First-principles data

crystal	symmetry	case	measured	method	remark	volume [Å³/atom]
orthorhombic PdSi	-	-	volume = 14.65 Å³/atom (diffraction)	DFT (PBE)	-	15
BaCaOS	Cmcm	-	-	MACE-MPA-0 (machine-learned potential)	-	24
Hf3ZrO8	Pmm2	+0.8% biaxial strain in the (100) plane	-	PET-MAD-S 1.6 (machine-learned potential)	-	11
nickel molybdenum silicide (Ni6MoSi6)	P6/mmm	-1.2% biaxial strain in the (0001) plane	-	DFT (PBE)	-	12
hafnium tantalum nitride (HfTa4N5)	I4/mmm	at 3 GPa	-	DFT (PBE)	-	11
strontium titanium molybdenum oxide (Sr2TiMoO6)	P4/mmm	-	-	DFT (PBEsol)	-	12
CO2	Fd-3m	-	CO2 (Pa-3): volume = 14.82 Å³/atom (150 K, diffraction)	PET-OMAD-S (machine-learned potential)	-	10
HfTaAlC	P-3m1	-	-	DFT (PBE)	-	16
bcc K	-	-	volume = 75.62 Å³/atom (diffraction)	DFT (PBEsol)	doubtful	69
In6P3As2Sb	P-4m2	at 8 GPa	-	PET-OMAD-S (machine-learned potential)	-	25
Pt3CoGeSi3	Pm	at 5 GPa	-	r2SCAN meta-GGA	-	14
B2NP	R3m	-0.8% biaxial strain in the (11-20) plane	-	GFN1-xTB (tight binding)	-	9
Y2WO6	Cmce	-	Y2WO6 (P212121): volume = 13.01 Å³/atom (diffraction)	DFT (PBEsol)	-	13
cobalt nickel boride (CoNi3B2)	Fmm2	-	-	SevenNet-l3i5 (machine-learned potential)	-	9
tungsten molybdenum oxide (W3MoO12)	Pmm2	-	-	DFT (PBEsol)	-	14
strontium manganese oxide (Sr2Mn2O5)	Pbam	-0.75% biaxial strain in the (010) plane	unstrained Sr2Mn2O5 (Pbam): volume = 12.58 Å³/atom (diffraction)	r2SCAN meta-GGA	not the ground state	13
HfSiSe4	P-4m2	-	-	PW91	-	23
CsCl-type RuV	-	-	volume = 13.50 Å³/atom (diffraction)	DFT-LDA	-	13
tungsten phosphide (WP)	P-6m2	-	WP (Pnma): volume = 14.39 Å³/atom (diffraction)	DFT (PBEsol)	-	14
CuRh2Se4	Fd-3m	-	-	r2SCAN meta-GGA	-	20
Ni3Cu3Sn2	Pm	-	-	MACE-MPA-0 (machine-learned potential)	-	14
ZnNSe3	C2/m	at 1.5 GPa	-	PBE+D3(BJ)	-	19
lanthanum yttrium aluminum oxide (LaYAl2O6)	R32	+1.2% biaxial strain in the (0001) plane	-	DFT (PBE)	-	11
bixbyite In2O3	-	-	volume = 12.94 Å³/atom (diffraction)	MACE-MPA-0 (machine-learned potential)	-	14